Calculated properties

Q: What does r²SCAN give for SrZrPI (space group R3m)?
A: The a-axis length is 4.102 Å, the cell length c is 22.75 Å, the theoretical density is 5.060 g/cc and the ⟨dNN⟩ is 2.847 Å.

Q: What does r²SCAN give for Mg4Rh2PtAu (space group R-3m) (-1% biaxial strain in the (0001) plane)?
A: The a-axis length is 4.377 Å, the cell length c is 21.78 Å, the theoretical density is 9.582 g/cc, the ⟨dNN⟩ is 2.671 Å, the minimum first-shell coordination distance d_min of Rh is 2.663 Å and the maximum first-shell bond length around rhodium is 2.753 Å.

Q: What does r²SCAN give for Al₃CuLiNiY₃ (space group P6̄2c) (+2.4% biaxial strain in the (0001) plane)?
A: The a-axis length is 7.197 Å, the cell length c is 7.869 Å, the theoretical density is 4.486 g/cc, the ⟨dNN⟩ is 2.746 Å, the minimum first-shell coordination distance d_min of Cu is 2.852 Å and the maximum first-shell bond length around copper is 2.939 Å.

Q: What does r²SCAN give for Ta2O5 (space group C2/m) (-1.2% uniaxial strain along [100])?
A: The a-axis length is 8.338 Å, the lattice parameter b is 6.850 Å, the cell length c is 5.432 Å, the theoretical density is 6.077 g/cc, the ⟨dNN⟩ is 1.871 Å and the minimum first-shell coordination distance d_min of Ta is 1.846 Å.
In the lab, unstrained Ta2O5 (phase not stated) shows a density of 8.2 g/cm³ (printed as specific gravity).

Task: estimate the r²SCAN result for Pd₈Te (space group I4/mmm) (+1.5% uniaxial strain along [110]).
Answer: a-axis length 8.341 Å, cell length c 4.049 Å, theoretical density 11.54 g/cc, ⟨dNN⟩ 2.765 Å, minimum first-shell coordination distance d_min of Pd 2.759 Å and maximum first-shell bond length around palladium 2.865 Å

Task: estimate the r2SCAN+D3(BJ) result for C10H12N2O8S2 (space group P-1) (at 1.5 GPa).
Answer: a-axis length 6.745 Å, lattice parameter b 6.542 Å, cell length c 7.726 Å, theoretical density 1.830 g/cc, ⟨dNN⟩ 1.183 Å and minimum first-shell coordination distance d_min of H 1.036 Å

Q: What does PBE+U give for NiLaRbO₃ (space group C2/m)?
A: The a-axis length is 13.48 Å, the lattice parameter b is 3.947 Å, the cell length c is 7.827 Å and the cell angle beta (conventional cell) is 105.1 °.

Q: What does HSE06 give for BiK₃As₆Se₁₂ (space group P3̄)?
A: The a-axis length is 9.874 Å, the cell length c is 8.054 Å, the theoretical density is 4.208 g/cc and the ⟨dNN⟩ is 2.559 Å.
Experiment gives it a = 9.748, c = 7.652 Å (single crystal).